Simulation summary

YbTl3 (Pm-3m), (111) surface, 10.9 Å film | r2SCAN+rVV10 | work function Φ 3.75 eV
SrCuMnTe3 (010) (P21/m), 6.2 Å film | PBEsol+DMFT | largest screened d-shell local moment in the paramagnetic phase 4.112 μ_B | instantaneous d-shell moment (maximum over sites) 4.182 μ_B
SrIrIn2 (Cmcm) | DFT (r2SCAN) | formation energy from the elements -0.52 eV atom⁻¹
CaPbF6 (Fm-3m) | hybrid DFT (HSE06) | computed width of the largest electronic gap close to EF 5.986 eV | computed electronic gap between occupied and empty levels 5.986 eV
GaAl3P3As, thin (11-20)-oriented layer, about 10 Å thick (on the ordered crystal's own axes), with Sb for the outermost As | DFT (PBEsol) | average distance from each atom to its closest neighbor 2.356 angstrom | geometric thickness (center to center of the outermost atoms) 9.011 angstrom | first-neighbor distance from a substitutional site to the film's host atoms 2.589 angstrom
TiRhP (P-62m), (10-10) surface, 21.5 Å film | hybrid DFT (HSE06) | D(E) averaged from about 0.2 eV below to about 0.2 eV above EF 0.404 states/eV per atom
Hf3S5Te (P31m), free-standing 2D crystal, 2 layers | r2SCAN+D3(BJ) | cleavage energy Ecl 0.31 J/m2
Au2AgIn2Sn (P-4m2), neutral Sn-on-Ag antisite, 24-atom cell, from the pure elements | DFT (r2SCAN) (remark: doubtful) | E_f -0.51 eV
Pt8CuAg (P4/m) | DFT (PBEsol) | bulk modulus 255 GPa
A15 Ti3Pd, Hg-on-Pd substitution (Hg_Pd), 1 in 8 | HSEsol | D(E) averaged from about 0.4 eV below to about 0.4 eV above EF 0.793 states/eV per atom
Ti2Al5 (I4/mmm), neutral Al-on-Ti antisite, 35-atom cell, Ti-rich | OFR2 (remark: doubtful: it includes the strain energy of another functional's geometry) | E_f -0.25 eV
ZrSe2 (P63mc), free-standing 2D crystal, 4 layers | HSE06+D3 | computed lowest direct band-gap energy E_dir 1.773 eV | orientationally averaged effective hole mass (harmonic average) 0.197 m_e [lab value: bulk ZrSe2 (P-3m1): smallest direct gap = 1.61 eV]